Simulation summary

When Cd2Zn4SeS5 in P1 (+1% uniaxial strain along [001]) is calculated with HSE, the calculated energy band gap is 2.61 eV.
When WAlO4 in Cmmm (+3.6% biaxial strain in the (010) plane) is calculated with MACE-MPA-0 (machine-learned potential) (remark: doubtful: it relaxed to a cell whose proportions differ from the given one's by over 8%), the softest optical mode frequency at q = 0 (negative if unstable) is -101.1 cm-1.
When Pb5SnS5Te in P3m1 is calculated with HISS, the softest optical mode frequency at q = 0 (negative if unstable) is 18.19 cm-1.
We ran r²SCAN on In2AlGaB2N6 in P1 and found that its longest Al–neighbour distance in the first coordination sphere is 1.964 Å.
We ran DFT-LDA on K2ZrH6 in P-62m and found that its calculated lowest direct band-gap energy E_dir is 3.642 eV.
When white tin (Sn) (uniaxial [100] strain of +1.5%) is calculated with GGA-PBEsol, the mean density of states in a window of roughly ±0.2 eV centred on EF is 0.470 states/eV per atom, the average Fermi velocity is 12.79 10⁵ m/s, the ΔE vs. the undeformed cell is 0.519 meV atom⁻¹ and the applied uniaxial stress (σ > 0 for tension) is 0.498 GPa.
We ran PET-OMat-S (machine-learned potential) on Zr4S7Te in R3m and found that its formation energy is -1.46 eV atom⁻¹.
When MgHf2Au3 in P4/mmm (under 7.5 GPa) is calculated with r²SCAN (remark: without LO-TO splitting), the maximum zone-center phonon frequency (no LO-TO splitting) is 267 cm-1.
We ran r²SCAN on Ni5SiAs in P4/mmm (+1% uniaxial strain along [001], other dimensions held) and found that its mean density of states in a window of roughly ±0.2 eV centred on EF is 0.545 states/eV per atom, its ΔE vs. the undeformed cell is 0.861 meV atom⁻¹ and its applied uniaxial stress (σ > 0 for tension) is 2.375 GPa.
When Ac4N2O2BrCl in C222 is calculated with r²SCAN+D3(BJ)-ATM (remark: doubtful: it includes the strain energy of another functional's geometry), the formation energy is -2.60 eV atom⁻¹.
We ran HSE on TaPd2 in Immm (under biaxial strain of -0.75% in the (100) plane) and found that its softest optical mode frequency at q = 0 (negative if unstable) is 123.2 cm-1.
When MgIn2S4 in P-42m is calculated with GGA-PBEsol (remark: doubtful), the hole effective mass (harmonic mean over directions) is 0.525 mₑ.
When zircon (ZrSiO4) (under biaxial strain of +2% in the (110) plane) is calculated with rigid-ion Morse (force field), the ΔE vs. the undeformed cell is 9.209 meV atom⁻¹ and the average in-plane stress (tensile positive) is 6.587 GPa.
We ran HSE on NaBaAgSnTe3S in P1 and found that its calculated energy band gap is 1.62 eV.
We ran MGGAC on YCd2BiO6 in R3 and found that its electron effective mass m* is 0.30 mₑ.
When MgZnSeS in P1 is calculated with HSE, the formation energy is -1.12 eV atom⁻¹.
When MnFe2Ga3 in Cmmm is calculated with MS1, the magnetic moment is 1.14 Bohr magnetons per atom.
When BaGe2O5 in P-1 is calculated with vdW-DF3-opt2 (remark: doubtful), the hole effective mass (harmonic mean over directions) is 2.504 mₑ.
When SiO2 in I-42d is calculated with PET-OMAD-S+D3(BJ) (machine-learned potential), the V/N is 14.4 Å³ per atom. Experimentally, SiO2 (P3221) has a volume of 12.57 Å³/atom (diffraction).
When HgIn4As4O in R3m is calculated with GGA-PBEsol, the formation energy is -0.21 eV atom⁻¹.
We ran r²SCAN on BaNbCuAs2 in I-4m2 and found that its V/N is 22.8 Å³ per atom.
When TiVBr6 in P-31m (using the HfVBr6 cell parameters) is calculated with optPBE-vdW, the magnetic moment is 0.00 Bohr magnetons per atom.
We ran BLYP on In3Al4Sb7 in R3m (remark: doubtful: it includes the strain energy of another functional's geometry) and found that its formation energy is -0.28 eV atom⁻¹.
We ran PET-OMAD-S (machine-learned potential) on InB2As2Sb in Imm2 and found that its V/N is 18.7 Å³ per atom.
We ran r²SCAN on Sc5InAlN7 in R3m and found that its unit-cell parameter a is 3.164 Å, its c is 53.86 Å, its density is 4.958 g/cm3 and its mean NN distance is 2.218 Å.
When CsRbAgSb in P2_1/m is calculated with SCAN+rVV10 (remark: doubtful), the electron effective mass m* is 0.42 mₑ.
When ScAgS2 in R-3m is calculated with GGA-PBEsol (remark: without LO-TO splitting), the maximum zone-center phonon frequency (no LO-TO splitting) is 396 cm-1.
When Sc6Bi3TeSe2 in C2/m is calculated with HSE, the calculated energy band gap is 0.00 eV.
We ran SevenNet-l3i5 (machine-learned potential) on Ba3AlO4F in I4/mcm (remark: without LO-TO splitting) and found that its maximum zone-center phonon frequency (no LO-TO splitting) is 671 cm-1.
When Mg2TiAl in P4/mmm is calculated with AM05, the formation energy is -0.05 eV atom⁻¹.
We ran r²SCAN+SOC on La2AsTe in R-3m and found that its V/N is 31.9 Å³ per atom.
When NaAg3HfS4 in P-43m (sheared by +3.38% between the [001] and [110] axes) is calculated with HSE, the calculated lowest direct band-gap energy E_dir is 2.920 eV.